Computed values

1. RbHoP2O7 (space group No. 14): derived from HSE06, and from the study of self-trapping (r2SCAN+rVV10, with the carrier's self-interaction removed), with any spin-orbit correction (remark: without the coupling; 4f levels left out) calculated band gap, with any spin-orbit shift, less the depth of the self-trapped hole's level 4.50 eV
2. Cu5Ge (space group R32): r2SCAN+rVV10 energy of formation 0.0 eV per atom
3. Nb2PdSn (space group Immm), (112) surface: the study of adsorption in BEEF-vdW (on RPBE's structures) spread of the adsorption energy of C over BEEF-vdW's ensemble 0.33 eV, spread of the adsorption energy of CH3 over BEEF-vdW's ensemble 0.12 eV, spread of the adsorption energy of C less that of CH3 over BEEF-vdW's ensemble 0.37 eV
4. Bi7RhGe8Te20 (space group P3m1): HSE06 calculated band gap 1.0 eV
5. CrN2 (space group No. 194), oxygen at an interstitial site (O_i): r²SCAN binding energy of one added O atom -4.89 eV, volume that one added O atom takes up 13.9 Å³, change of the cell's net moment with one O atom added 0.00 μB
6. full-Heusler Ni2ZrIn, (1 1 0)-oriented surface: the study of adsorption in HSE06+D4 (starting from r2SCAN's structures) adsorption energy of H by HSE06+D4 -1.08 eV, adsorption energy of CO by HSE06+D4 -2.56 eV, adsorption energy of H less that of CO by HSE06+D4 1.47 eV
7. BiNi7S16 (space group No. 148): r²SCAN largest atomic moment 1.37 μB, magnetisation 0.06 T, lead of parallel spins over the best other order -91 meV per magnetic atom
8. Pd15InBi4 (space group No. 123): MS2 volume 17 Å³ per atom
9. In2V2O7 (space group No. 227), (1 1 1)-oriented surface: r2SCAN+U+rVV10 (remark: may be polar) surface energy 1.1 J/m²
10. Mn4Co3 (space group No. 148), (3-1-21)-oriented surface: r²SCAN surface energy 2.5 J/m²
11. ordered Mg0.75Hg0.25O (space group No. 31): HSE06 complexity factor of the electrons in HSE06 1, electron mass in HSE06, in the lightest direction 0.33 mₑ, electron mass in HSE06, in the heaviest direction 0.38 mₑ, least vertical distance from the electrons' band to the next, near its edge, in HSE06 2.37 eV, assured complexity factor of the electrons in HSE06 1, assured density-of-states mass of the electrons in HSE06 0.34 mₑ
12. Ti2Ta4Nb5 (space group No. 2): r²SCAN energy of formation 0.0 eV per atom
13. PbBiS2F (space group No. 129): r2SCAN+rVV10 bulk modulus 58 GPa
14. Na2O (space group No. 225): the study of doping limits (r2SCAN, against HSE06's band edges) n-type doping limit below the conduction-band bottom -0.30 eV, p-type doping limit above the valence-band top 0.03 eV
15. Sc5Pd2Ga5 (space group No. 71), (0 1 1)-oriented surface: PBEsol work function 3.4 eV
16. TaNiTe2 (space group No. 53), (0 1 0)-oriented surface: RPBE adsorption energy of OOH by RPBE 4.73 eV
17. CdInON (space group No. 29): r²SCAN net moment 0.0 μB per atom
18. BaZnP2O7 (space group No. 2): r²SCAN volume 13 Å³ per atom [experiment: volume = 13.01 Å³/atom (diffraction)]
19. ZnAs2 (space group No. 14): the study of doping limits (r2SCAN, against HSE06's band edges) n-type doping limit below the conduction-band bottom -0.41 eV, p-type doping limit above the valence-band top -0.77 eV
20. SrMg8Cd23Se32 (space group P-42m): HSEsol calculated band gap 2.0 eV
21. ZnMo8O10 (space group No. 109): r2SCAN+rVV10 shear modulus 95 GPa, Young's modulus 251 GPa
22. Y4C2I5 (space group C2/m): r2SCAN+rVV10 bulk modulus 36 GPa
23. ordered Hf1.5Zr0.5C (space group No. 166), isolated As solute atom: r²SCAN heat of solution of As on C's site -0.87 eV, heat of solution of As on C's site at saturation 2.44 eV, change of volume by one atom of As on C's site 12.5 Å³
24. LuOsB2 (space group No. 62): r²SCAN energy of formation -0.7 eV per atom